Computed values

compound; symmetry; case; functional; result; measured
HfCuSn; P6₃/mmc, hexagonal; -; PBEsol; E_form -0.34 eV atom⁻¹; -
Ru2Rh4Ni5; P-1; -; PBEsol; near-Fermi-level density of states (DOS, window half-width ≈ 0.4 eV) 1.474 states/eV per atom; -
MgLa2Li3Al4; P-4m2; on the lattice of MgLa2Zn3Al4; r2SCAN; near-Fermi-level density of states (DOS, window half-width ≈ 0.2 eV) 0.812 states/eV per atom; -
CoPtPd₂; Pmm2, orthorhombic; -; PBEsol; volume per atom 13.8 Å^3/atom; -
NbW₇; P4/mmm, tetragonal; -; SevenNet-0 (machine-learned potential); volume per atom 16.4 Å^3/atom; -
BiSeI; P2₁/m, monoclinic; (100) in-plane biaxial strain of +0.5%; mBEEF; hole effective mass m_h* harmonically averaged over directions 2.526 mₑ; -
C6Cl4O2; P21/c; +1.5% biaxial strain in the (001) plane; rev-vdW-DF2; calculated energy band gap 1.50 eV; -
ordered Al₀.₅In₀.₅B₄P₃Sb₂; Pm, monoclinic; +1% axial strain in the [010] direction; PET-OMat-S (machine-learned potential); volume per atom 16.6 Å^3/atom; -
Co₇Ag; Fm3̄m, cubic; -; PBEsol; bulk modulus B 218 GPa; -
NaCrO2; C2/m; -; r2SCAN; magnetic moment 0.00 μB/atom; -
ordered Rb₀.₅Na₀.₅PbSb₀.₂₅As₀.₇₅; Cm, monoclinic; (001) in-plane biaxial strain of +2%; r2SCAN; volume per atom 34.1 Å^3/atom; -
Au; Fm-3m; +1.5% biaxial strain in the (111) plane; PBEsol; volume per atom 17.5 Å^3/atom; unstrained Au (Fm-3m): volume 16.88 Å³/atom (293 K, diffraction)